DFT results

crystal & space group & case & theory & volume [Å3/atom] & lab value \\
\hline
rhombohedral Al$_2$PSb & R3m, #160 & - & PBE & 25.3 & - \\
rhombohedral Cd$_2$Zn$_2$SeTe$_3$ & R3m, #160 & -1.2% (0001) biaxial strain & PBE & 30.7 & - \\
B2 RuSc & - & +2% (111) biaxial strain & PET-OMAD-S (machine-learned potential) & 16.1 & unstrained RuSc (Pm-3m): volume 16.43 Å³/atom (diffraction) \\
tetragonal ZrTiO$_4$ (zirconium titanate) & P$\bar{4}$m2, #115 & under 2 GPa & rigid-ion Morse (force field) & 11.1 & - \\
hexagonal RbCl (rubidium chloride) & P6$_3$/mmc, #194 & - & WC & 43.6 & RbCl (Fm-3m): volume 35.63 Å³/atom (diffraction) \\
rock-salt AgBr & Fm-3m & - & PBEsol & 22.8 & volume 24.04 Å³/atom (diffraction) \\
rhombohedral VTaLi$_2$O$_6$ & R3, #146 & +1% strain applied along the [0001] axis & optB88-vdW & 10.2 & - \\
trigonal Ga$_2$TeSe & P3m1, #156 & - & r²SCAN+D3(BJ) & 27.4 & - \\